compound; symmetry; case; method; remark; result; measured
Mg3Ir2RhSn3; P-62m; neutral Rh antisite on the Ir site, 27-atom cell, from the pure elements; HSE06; doubtful: it includes the strain energy of another functional's geometry; ΔE_f -0.44 eV; -
TiW; Cmme; (1 1 0) facet, 3.9 Å film; r2SCAN; -; average DOS within approximately ±0.2 eV of the Fermi level 1.627 states/eV per atom; -
LuPb2; I4/mmm; -; r2SCAN; -; "a-axis length 3.898 Å; lattice constant c 11.04 Å; density ρ 11.66 g/cm^3; average nearest-neighbor distance 3.283 Å; min. internuclear distance 3.283 Å"; a = 3.706, c = 13.12 Å (diffraction)
La5Ir2Sn; Fmmm; -; optB88-vdW; -; average DOS within approximately ±0.4 eV of the Fermi level 0.974 states/eV per atom; -
V2Ni3; Cmcm; (0 0 1) facet, 8.2 Å film; r²SCAN+rVV10; -; magnetization M 0.51 μB/atom; -
In2SeS; P3m1; Te on the Se site (site 2 of 3), 1 in 9; HSE06+D3(BJ); -; substitution energy 0.62 eV; -
Ti3Sn; Pm-3m; As substituting for Ti, 1 in 24; r2SCAN; -; substitution energy -0.74 eV; -
CrRh8; I4/mmm; -; MVS; -; average DOS within approximately ±0.4 eV of the Fermi level 1.101 states/eV per atom; -
ScBiS2; -; (010) surface slab, about 7 Å thick ({11-20} on the underlying hexagonal axes), with La for the outermost Sc; PBEsol; doubtful: the cells may differ in a second way, such as a distortion that only some of them made, so their differences needn't come from the stated change; valence band maximum below the vacuum level 3.02 eV; -
Ga6N3P2As; Pm; Cd substituting for Ga (site 4 of 6), 1 in 12; HSE03; -; average DOS within approximately ±0.4 eV of the Fermi level 0.067 states/eV per atom; -
YZrZn4; F-43m; neutral Zn vacancy, 24-atom cell; r²SCAN+SOC; -; average DOS within approximately ±0.4 eV of the Fermi level 0.873 states/eV per atom; -
K2PbSnGeSe4; Cm; -; MACE-MPA-0 (machine-learned potential); -; "polycrystalline transverse sound velocity 1.267 km s⁻¹; elastic-constant Debye temperature T_D 134.2 K"; -